Calculated properties

r²SCAN+rVV10 gives Br1 I1 O1 Pa1 [No. 160] an average volume per atom of 25.4 A^3/atom.
r²SCAN+rVV10 gives C1 O1 Y4 [No. 10] an average volume per atom of 21.4 A^3/atom.
r2SCAN meta-GGA predicts that a statistically disordered mixed crystal of La₃NiRh₃Ge₄ [No. 71] has an average volume per atom of 20.2 A^3/atom.
r²SCAN+rVV10 gives I6 K1 Pa1 [No. 12] an average volume per atom of 46.6 A^3/atom.
r2SCAN meta-GGA gives t-ZrO₂ an average volume per atom of 11.3 A^3/atom. As measured, it has a volume of 11.13 Å³/atom (diffraction).
r2SCAN meta-GGA predicts that Hf2GaC [P63/mmc] has an average volume per atom of 16.2 A^3/atom.
r2SCAN meta-GGA gives As7 Ga8 Sb1 [No. 216] an average volume per atom of 23.5 A^3/atom.
r2SCAN meta-GGA gives a statistically disordered mixed crystal of RuₓFe₁₋ₓSi (x = 0.233) [No. 221] an average volume per atom of 10.8 A^3/atom.
r²SCAN+rVV10 predicts that Sn1 Te4 Ti1 [No. 10] has an average volume per atom of 30.6 A^3/atom.
r²SCAN+U gives a statistically disordered mixed crystal of LaVₓTi₁₋ₓO₃ (x = 0.625) [No. 14] an average volume per atom of 12.3 A^3/atom.
r²SCAN+rVV10 predicts that Ag1 Ba2 [No. 139] has an average volume per atom of 42.5 A^3/atom.
r2SCAN meta-GGA gives a statistically disordered mixed crystal of Gd₂Ti₀.₇₅Sn₁.₂₅O₇ [No. 227] an average volume per atom of 12.7 A^3/atom.
r2SCAN meta-GGA predicts that a statistically disordered mixed crystal of AgGaₓIn₁₋ₓO₂ (x = 0.633) [No. 166] has an average volume per atom of 12.9 A^3/atom.
r²SCAN+rVV10 predicts that Gd1 H2 I1 O2 [No. 11] has an average volume per atom of 14.3 A^3/atom.
r2SCAN meta-GGA gives orthorhombic Ag₂SO₄ [No. 70] an average volume per atom of 13.7 A^3/atom. Experimentally, Ag2SO4 (Fddd) has a volume of 13.40 Å³/atom (diffraction).
r²SCAN+rVV10 predicts that a random alloy of Pb0.255Ba0.745S [Fm-3m] has an average volume per atom of 31.1 A^3/atom.